HfCoNiSi2 (space group I-4m2) by DFT (PBEsol) → unit-cell edge length a 3.688 angstrom, lattice constant c 9.630 angstrom, calculated density 8.930 g cm⁻³, average nearest-neighbor distance 2.356 angstrom
Ce2CoAgIn (space group Pmc21), -2% biaxial strain in the (100) plane by DFT (PBE) → atomic volume 22.5 Å3/atom
thortveitite-type magnesium pyroarsenate, -2% uniaxial deformation along [100] by DFT (r2SCAN) → directionally averaged hole effective mass (harmonic mean) 1.475 m_e, E(ε) − E(0) 1.927 meV/atom, applied uniaxial stress (σ > 0 for tension) -2.362 GPa
NbMoN2 (space group P-3m1), +3% uniaxial strain along [0001], other dimensions held by DFT (r2SCAN) → mean density of states in a window of roughly ±0.2 eV centred on EF 0.413 states/eV per atom
Sb4S3Te3 (space group R3m) by PET-OMat-S (machine-learned potential) (remark: doubtful: it includes the strain energy of another functional's geometry) → formation enthalpy -0.15 eV atom⁻¹
cubic boron arsenide (space group F-43m) by TPSS → atomic volume 13.9 Å3/atom; vs experimental value: volume 13.63 Å³/atom (diffraction)
LiAgCSe3 (space group Cc), at 3 gigapascals by DFT (PBEsol) → atomic volume 19.0 Å3/atom
Mo2Se3Te (space group Pmm2), -2.25% (010) biaxial strain, out-of-plane dimension fixed by PBE+D3(BJ) → calculated direct band gap 0.738 eV; vs experimental value: Mo2Se3Te (alloy, P63/mmc): optical gap 1.42 eV (1 layer, photoluminescence peak)
Mn3Co4 (space group R-3m) by DFT (r2SCAN) → mean density of states in a window of roughly ±0.2 eV centred on EF 1.490 states/eV per atom
Y2Ga3Al3N8 (space group Pm) by DFT (PBE) → electron effective mass 0.30 m_e
Cr2HfO5 (space group C2/c) by PBE+U → atomic volume 11.4 Å3/atom
GeSi2N4 (space group P21/m), at 5 GPa by PET-OMAD-S (machine-learned potential) → atomic volume 10.8 Å3/atom
Ti2Si3C5 (space group P3m1), +0.5% uniaxial deformation along [0001] by PET-OMat-S (machine-learned potential) → atomic volume 11.6 Å3/atom
Ta6AlSiC4 (space group P-6m2) by DFT (PBEsol) → formation enthalpy -0.62 eV atom⁻¹
WRu2IrO8 (space group Imm2), at 10 gigapascals by rSCAN → mean density of states in a window of roughly ±0.4 eV centred on EF 0.358 states/eV per atom
NaBiSTe (space group Pmm2) by PET-OMAD-S (machine-learned potential) → atomic volume 26.9 Å3/atom